Computed values

* Hg2TaNbH2S4 (P3m1): DFT-HSE06 theoretical Eg 0.73 eV
* Hf2 O1(011) (No. 58): DFT-r2SCAN surface energy γ 1.95 J/m²
* Co3 N11 Ti15 (No. 123): DFT-r2SCAN bulk modulus B0 241 GPa
* manganese gallate (MnGa₂O₄) (No. 227): DFT-HSE06 ν of the strongest IR band at the HSE06 level 388 cm^-1, IR intensity of the strongest mode (HSE06) 2626 km/mol per formula unit, summed intensity of all IR-active modes per unit volume with the HSE06 hybrid functional 59.03 km/mol per Å³, HSE06-calculated ratio of the strongest infrared line's strength to the summed strength of all lines 59 %, maximum phonon frequency ω_max at Γ (HSE06, no NAC) 712 cm^-1
* Ba2LaAuO6 (R-3), element: Au: a learned potential, harmonic, on a structure that the potential relaxed and DFT didn't minimum optical mode frequency at Γ from a machine-learning force field (MLFF, imaginary modes negative) 35 cm^-1, highest Γ-point phonon frequency without LO-TO splitting (machine-learning potential) 717 cm^-1, lowest phonon frequency at cell-doubling wavevectors from a machine-learning potential (negative if imaginary) 54 cm^-1, imaginary soft-mode frequency from an ML potential (most negative value, 0 if none) 0 cm^-1, upper limit of the phonon spectrum predicted by an ML potential 805 cm^-1, MLIP-predicted mean phonon wavenumber 291 cm^-1
* Ac1 Bi2 (No. 14): r²SCAN+rVV10 G 26 GPa, modulus of elasticity in tension 66 GPa
* ordered Sn₀.₅Si₀.₅As (No. 160): r²SCAN+rVV10 magnetic moment per atom 0.00 μB per atom
* Re1 V2 W1 (No. 131): the Boltzmann equation for a metal (r²SCAN, scaled by Ziman's formula, with PBEsol's spin-orbit correction) phonon-limited resistivity at 77 K from the Ziman formula (r2SCAN, including any spin-orbit correction) 3.88 uOhm cm
* beta-HfB₂O₅: r²SCAN, Reuss's bound at 300 K r2SCAN Reuss-averaged bulk modulus at 300 K 228.5 GPa; vs lab value: bulk modulus = 223 GPa (single crystal, synchrotron single-crystal X-ray diffraction in a diamond anvil cell)
* Ga10 Ge1 Mg1 N24 Na4 (No. 36): DFT-r2SCAN magnetic moment per atom 0.00 μB per atom
* B3 Be1 S1 Sc3 (No. 156): DFT-r2SCAN magnetic moment per atom 0.00 μB per atom
* 1T-RhTe2 (P-3m1): optB86b-vdW atomic volume 24.1 Å3/atom; vs lab value: RhTe2 (Pa-3): volume = 22.27 Å³/atom (diffraction)